DFT results

## Mn2VZrHf2Si4 (Cm, no. 8), +2.4% uniaxial deformation along [010]
HSE06 results
calculated band gap: 0.0 eV

## Ag3PO4 (P-43m)
AM05 results
volume: 14 Å³ per atom
observed: Ag3PO4 (P-43n): volume = 13.68 Å³/atom (diffraction)

## GaPt6Pd2 (Imm2, no. 44)
PET-MAD-S 1.6 (machine-learned potential) results
lowest optical phonon at the zone centre (negative if imaginary): 83.17 cm⁻¹

## TiZrS4 (I-4, no. 82)
PBEsol results
lowest optical phonon at the zone centre (negative if imaginary): 73.75 cm⁻¹
mean electronic relative permittivity: 6.702
long-wavelength refractive index (mean over directions): 2.589

## PSeCl (P21/m, no. 11)
rev-vdW-DF2 results
calculated smallest direct gap: 0.526 eV

## Sn3Mg5 (P4/mmm, no. 123), in the Cd5Sn3 lattice
PET-OMat-S (machine-learned potential) results
shear modulus (Hill average): 9.14 GPa
Young's modulus (Hill average): 25.37 GPa
elastic constant C11: 71.76 GPa
elastic constant C12: 30.08 GPa
elastic constant C13: 23.34 GPa
elastic constant C33: 50.88 GPa

## IrCo3Fe2Ti6 (I4mm, no. 107)
rev-vdW-DF2 results
net magnetic moment: 0.2 μB per atom

## Ag5TiMg4 (P4/mmm, no. 123)
TM results
net magnetic moment: 0.1 μB per atom

## FePdS2 (P-6m2), -2% uniaxial strain along [0001]
LDA results
density of states within about 0.2 eV of the Fermi level: 0.794 states/eV per atom
mean Fermi velocity: 3.036 10⁵ m/s
largest spin moment on one atom: 0.000 μB
spin polarisation near the Fermi level: -14.52 %

## CoZrSi (Pnma, no. 62), (010) biaxial strain, ε = +2.4%
r2SCAN results
volume: 15 Å³ per atom

## C22H15F2O6P (P1, no. 1)
rVV10 results
shear modulus (Hill average): 4.41 GPa
Young's modulus (Hill average): 11.71 GPa
Poisson's ratio (Hill average): 0.328

## MnGa4CuSe8 (R3m, no. 160), (0001) biaxial strain, ε = +1.5%
HSE06 results
density of states within about 0.4 eV of the Fermi level: 0.138 states/eV per atom
spin polarisation near the Fermi level: 93.47 %
largest spin moment on one atom: 4.314 μB
energy relative to the unstrained cell: 4.008 meV/atom
mean in-plane stress, positive in tension: 1.976 GPa